{"formula": "niobium palladium silicide (NbPdSi)", "sg": "Pnma", "case": "-1.2% biaxial strain in the (010) plane", "xc": "PBEsol+DMFT", "calculated E_gap [eV]": 0.00}
{"formula": "Ag2ZnGeSSe3", "sg": "Cm", "xc": "hybrid DFT (HSE06)", "density [g/cm^3]": 5.341, "avg. NN distance rNN [Å]": 2.387, "unit-cell parameter a [Å]": 7.831, "lattice parameter b [Å]": 7.952, "c [Å]": 7.336, "β (conventional cell) [deg]": 122.0}
{"formula": "Ni3AgCuGa3", "sg": "Pmm2", "case": "at 12 GPa", "xc": "PET-MAD-S 1.6 (machine-learned potential)", "V/N [Å³ per atom]": 12.0}
{"formula": "Ga2As2Se3Te3", "sg": "P2/m", "xc": "WC", "DOS within ~0.2 eV of EF [states/eV per atom]": 0.373}
{"formula": "Zr3HfCN3", "sg": "P4/mmm", "xc": "hybrid DFT (HSE06)", "DOS within ~0.2 eV of EF [states/eV per atom]": 0.230}
{"formula": "Fe-Pd-Ni compound FePd3Ni12", "sg": "P4/mmm", "xc": "MACE-MPA-0 (machine-learned potential)", "remark": "without LO-TO splitting", "highest-frequency Γ mode without LO–TO splitting [cm^-1]": 250}
{"formula": "scheelite-type LuVO4", "case": "+1.6% biaxial strain in the (001) plane, other dimensions held", "xc": "DFT (r2SCAN)", "electron effective mass [mₑ]": 2.26}
{"formula": "Si3GeSn2", "sg": "P3m1", "case": "-3% biaxial strain in the (0001) plane", "xc": "GFN1-xTB (tight binding)", "strain energy [meV per atom]": 14.82, "direction-averaged in-plane stress σip (positive for tension) [GPa]": -2.709}
{"formula": "gamma-MoC", "sg": "P-6m2", "xc": "TM", "V/N [Å³ per atom]": 10.3}
{"formula": "Hf-Mn-Fe-Co compound Hf4Mn2Fe3Co3", "sg": "R-3m", "xc": "DFT-PBEsol", "ΔHf [eV atom⁻¹]": -0.36}
{"formula": "In2B4AsPSb4", "sg": "Cm", "xc": "DFT-PBEsol", "DOS within ~0.4 eV of EF [states/eV per atom]": 0.285}
{"formula": "NbMo2Te6", "sg": "C2/m", "xc": "DFT (r2SCAN)", "calculated E_gap [eV]": 0.00}
{"formula": "indium titanium oxide (In2Ti2O7)", "sg": "C2/m", "case": "+2% biaxial strain in the (001) plane", "xc": "DFT-PBEsol", "V/N [Å³ per atom]": 13.9}
{"formula": "Si7C", "sg": "Pm", "case": "+3% biaxial strain in the (100) plane", "xc": "DFT (r2SCAN)", "DOS within ~0.2 eV of EF [states/eV per atom]": 0.050, "strain energy [meV per atom]": 24.27, "direction-averaged in-plane stress σip (positive for tension) [GPa]": 7.113}
{"formula": "C5H5Cl3Ti", "sg": "P2_1/m", "case": "at 1.5 GPa", "xc": "HSE06+D3", "unit-cell parameter a [Å]": 6.309, "lattice parameter b [Å]": 10.15, "c [Å]": 6.396, "density [g/cm^3]": 1.991, "avg. NN distance rNN [Å]": 1.403, "experimental value": "C5H5Cl3Ti (P21/m): a = 6.589, b = 10.395, c = 6.69 Å (296 K, X-ray diffraction, on the paper's own axes)"}
{"formula": "KMn2Cl7", "sg": "Cmmm", "xc": "DFT-PBEsol", "remark": "not the ground state", "V/N [Å³ per atom]": 26.1}
{"formula": "A15 V3Pd", "xc": "DFT-PBEsol", "V/N [Å³ per atom]": 13.4, "experimental value": "volume = 13.96 Å³/atom (diffraction)"}
{"formula": "platinum nitride (PtN2)", "sg": "Pa-3", "xc": "DFT-PBEsol", "orientationally averaged effective hole mass (harmonic average) [mₑ]": 0.272}
{"formula": "Fe-Co-Pt-Ni compound Fe2Co3PtNi2", "sg": "Pmm2", "xc": "r²SCAN+rVV10", "DOS within ~0.2 eV of EF [states/eV per atom]": 0.580, "spin polarization P close to the Fermi level [%]": -51.12, "maximum atom-resolved spin moment [μB]": 3.125}
{"formula": "yttrium silver selenide (Y5AgSe8)", "sg": "I-4", "xc": "DFT (r2SCAN)", "electron effective mass [mₑ]": 1.02}
{"formula": "CrCu5", "sg": "C2/m", "xc": "SevenNet-0 (machine-learned potential)", "bulk modulus B [GPa]": 132}
{"formula": "Ir2Co4PtGeSi4", "sg": "I4mm", "xc": "DFT-PBEsol", "DOS within ~0.4 eV of EF [states/eV per atom]": 0.604, "spin polarization P close to the Fermi level [%]": -15.21, "maximum atom-resolved spin moment [μB]": 0.564}
{"formula": "cadmium telluride (CdTe)", "sg": "P-3m1", "xc": "DFT (LDA)", "elastic stiffness c13 [GPa]": 16.88, "elastic stiffness c33 [GPa]": 56.79, "elastic stiffness c44 [GPa]": 8.83, "ν_VRH": 0.325, "experimental value": "CdTe (zincblende, F-43m): Poisson's ratio = 0.41"}
{"formula": "zirconium zinc antimonide (ZrZn2Sb)", "sg": "I-4m2", "xc": "DFT-PBEsol", "remark": "without LO-TO splitting", "highest-frequency Γ mode without LO–TO splitting [cm^-1]": 207}